Simulation summary

* TiPt2S2Se4, sheet: DFT-LDA me* 0.87 mₑ
* tetragonal Bi2O2Se (I4/mmm), -4.5% axial strain in the [001] direction: GGA-PBEsol theoretical Eg^dir 1.245 eV
* Co2AgCu3 (Pm): r2SCAN meta-GGA net magnetic moment μ 0.60 μB/atom
* hexagonal InGaSe2 (P-6m2): PET-OMat-S+D3(BJ) (machine-learned potential) lowest zone-centre optic mode frequency (negative when imaginary) 19.07 cm⁻¹
* cubic ZrTi (Pm-3m): rSCAN theoretical band gap 0.00 eV
* half-Heusler YPtBi, -0.8% axial strain in the [001] direction: DFT-LDA (remark: without LO-TO splitting) maximum zone-center phonon frequency (no LO-TO splitting) 172 cm⁻¹
* monoclinic TiMnSi2 (P21), -1% axial strain in the [001] direction: PET-OMat-S (machine-learned potential) volume per atom 13.3 A^3/atom
* monoclinic Tl2Ga2SbBi3 (Pm), (001) plane strained biaxially by -3.6%: GGA-PBEsol longest Ga–neighbour distance in the first coordination sphere 3.131 Å
* trigonal Ta2NbCo9 (P-3m1), uniaxial strain ∥ [11-20]: +3%, transverse dimensions constant: DFT-LDA mean density of states in a window of roughly ±0.4 eV centred on EF 1.220 states/eV per atom
* rhombohedral In5Bi3 (R3m): HSE06 hybrid DFT theoretical band gap 0.00 eV; vs lab value: In5Bi3 (I4/mcm): band gap 0 eV (a metal, no gap)
* ZB InAs, (111) plane strained biaxially by +2.4%: B3PW91 (remark: doubtful: the step to a band edge, which was taken from another method's bands, may not hold here) theoretical Eg^dir 0.524 eV; vs lab value: unstrained InAs (sphalerite, F-43m): band gap 0.36 eV (at Γ)
* hexagonal PdCo5 (P-6m2): SevenNet-l3i5 (machine-learned potential) (remark: without LO-TO splitting) maximum zone-center phonon frequency (no LO-TO splitting) 309 cm⁻¹